DFT results

Compound & Symmetry & System & Method & Remark & Result & measured \\
\hline
CsCl-type ZnLa & Pm-3m, #221 & - & SevenNet-0 (machine-learned potential) & - & longitudinal speed of sound in a polycrystal 3.270 km/s; transverse speed of sound in a polycrystal 1.454 km/s; elastic Debye temperature 163.8 K & - \\
YZn3PAs2 & P-6m2 & +0.75% biaxial strain in the (11-20) plane & PET-OMAD-S (machine-learned potential) & - & volume 25.5 Å³ per atom & - \\
ordered Ga$_{0.75}$Al$_{0.25}$P$_{0.5}$As$_{0.5}$ & Cm, #8 & +1.5% axial strain in the [001] direction & DFT-PBEsol & - & calculated band gap 0.83 eV & - \\
Ga$_{3}$Mo$_{2}$Hf$_{3}$ & P6$_{3}$/mcm, #193 & - & PET-OMat-S (machine-learned potential) & - & elastic constant C44 70.18 GPa; Poisson's ratio (Hill average) 0.287; longitudinal speed of sound in a polycrystal 4.632 km/s; transverse speed of sound in a polycrystal 2.530 km/s; elastic Debye temperature 322.5 K & - \\
ordered AlP$_{0.25}$As$_{0.75}$ & Amm2, #38 & - & DFT-PBE & - & volume 22.9 Å³ per atom & - \\
WNbS$_{2}$Se$_{2}$ & P-6m2, #187 & - & DFT (r2SCAN) & doubtful: it includes the strain energy of another functional's geometry & formation energy -0.85 eV per atom & - \\
HfZnAu$_{2}$S$_{4}$ & I-42m, #121 & - & BLYP & - & electron effective mass 0.44 electron masses & - \\
BiSb3Te6 & Cm & +2% biaxial strain in the (001) plane & PBE+D3(BJ) & - & energy relative to the unstrained cell 3.581 meV/atom; mean in-plane stress, positive in tension 0.828 GPa & - \\
TiMgO$_{3}$ & P4mm, #99 & P = 2.5 GPa & DFT (r2SCAN) & - & calculated band gap 3.40 eV & TiMgO3 (geikielite, R-3) at ambient pressure: band gap = 3.7 eV \\
zinc-blende NbN & F-43m & - & PET-OMat-S (machine-learned potential) & - & volume 13.7 Å³ per atom & NbN (Fm-3m): volume = 10.50 Å³/atom (diffraction) \\
ScFe$_{3}$C & Pm-3m, #221 & using the Fe$_{3}$AlC cell parameters & DFT-PBEsol & - & mean distance to the nearest neighbour 2.010 Å; mean distance from the Sc site to its 12 nearest neighbours 2.625 Å & - \\
ordered FeSe$_{0.75}$Te$_{0.25}$ & Pmm2, #25 & - & SevenNet-l3i5 (machine-learned potential) & without LO-TO splitting & highest zone-center phonon 333 cm⁻¹ & - \\
VHf2NbC4 & Pmmm & -1% biaxial strain in the (001) plane & DFT (r2SCAN) & - & volume 11.2 Å³ per atom & - \\
Be$_{7}$HgS$_{6}$Te$_{2}$ & P3m1, #156 & - & DFT-PBEsol & - & hole mass (harmonic mean over directions) 0.337 m_e & - \\
Ag$_{8}$YRb & C2/m, #12 & - & DFT-PBE & - & density 7.367 g/cm³; mean distance to the nearest neighbour 2.895 Å; lattice constant a 13.65 Å; lattice constant b 4.509 Å; lattice constant c 7.971 Å; β of the conventional cell 107.7 ° & - \\
CoPt2NiSi4 & Pm & -3% biaxial strain in the (010) plane & MACE-MPA-0 (machine-learned potential) & - & energy relative to the unstrained cell 16.57 meV/atom; mean in-plane stress, positive in tension -6.822 GPa & - \\
Nb$_{2}$TiN$_{3}$ & C2/m, #12 & (001)-plane biaxial strain: +1.5% & DFT (r2SCAN) & - & density of states within about 0.4 eV of the Fermi level 0.438 states/eV per atom & - \\
In2SeS & P-6m2 & +1.6% biaxial strain in the (0001) plane, other dimensions held & HSE06@PBE & - & calculated band gap 0.95 eV & - \\
V$_{4}$CN$_{3}$ & Cmmm, #65 & - & DFT-PBE & - & lowest optical phonon at the zone centre (negative if imaginary) 82.81 cm⁻¹ & - \\
1T-SnSe$_{2}$ & P-3m1, #164 & sheared by +5.4% between the [1-100] and [0001] axes & DFT (LDA) & without LO-TO splitting & highest zone-center phonon 243 cm⁻¹ & - \\
Ga$_{2}$InAs$_{3}$ & Imm2, #44 & (010)-plane biaxial strain: -0.5% & DFT-PBEsol & doubtful: the gap is so narrow that the bands may be crossed or inverted & calculated smallest direct gap 0.043 eV & - \\
ordered Cd$_{0.5}$Zn$_{0.5}$CS$_{3}$ & R-3, #148 & - & DFT-PBE & - & formation energy 0.02 eV per atom & - \\
ordered Hf$_{0.5}$Zr$_{0.5}$S$_{2}$ & R-3m, #166 & P = 6 GPa & DFT-PBEsol & - & volume 17.2 Å³ per atom & - \\
NiIn2O4 & I4/mmm & - & DFT (r2SCAN) & - & density 7.294 g/cm³; mean distance to the nearest neighbour 1.971 Å; lattice constant a 3.760 Å & - \\
Ga$_{3}$As$_{2}$Sb & Imm2, #44 & using the In$_{3}$As$_{2}$Sb cell parameters & hybrid DFT (HSE06) & doubtful: the step to a band edge, which was taken from another method's bands, may not hold here & calculated band gap 0.00 eV & - \\
BeCd4Zn3Te8 & Pm & +2% biaxial strain in the (100) plane, other dimensions held & PBE+D3(BJ) & - & hole mass (harmonic mean over directions) 0.263 m_e & - \\
BaCoSnSe4 & I-4 & - & SevenNet-0 (machine-learned potential) & - & formation energy -0.77 eV per atom & - \\
InSbSeTe$_{2}$ & R3m, #160 & -0.75% axial strain in the [1-100] direction & DFT (LDA) & - & energy relative to the unstrained cell 0.295 meV/atom; uniaxial stress, positive in tension -0.451 GPa & - \\
TaTiVC$_{3}$ & I4mm, #107 & (001)-plane biaxial strain: -1.6% & PET-OMat-S (machine-learned potential) & - & energy relative to the unstrained cell 11.30 meV/atom; mean in-plane stress, positive in tension -11.48 GPa & - \\
NaAuTe$_{4}$ & P2/c, #13 & P = 2 GPa & DFT (r2SCAN) & - & lattice constant a 9.230 Å; lattice constant b 4.528 Å; lattice constant c 10.11 Å; density 6.633 g/cm³; mean distance to the nearest neighbour 2.732 Å; shortest distance from Te to its first shell of neighbours 2.658 Å & - \\
TlCuPb$_{2}$O$_{5}$ & P4/mmm, #123 & - & DFT-PBE & - & density 9.767 g/cm³; mean distance to the nearest neighbour 2.185 Å; lattice constant a 3.798 Å; lattice constant c 8.984 Å; mean distance from the Pb site to its 9 nearest neighbours 2.698 Å & - \\
Fe$_{2}$CoO$_{4}$ & Fd-3m, #227 & (001) in-plane biaxial strain of +1.5%, no out-of-plane cell relaxation & DFT-PBE & - & magnetic moment 0.71 μB per atom & unstrained Fe2CoO4 (spinel, Fd-3m): saturation moment per atom = 0.529 μB \\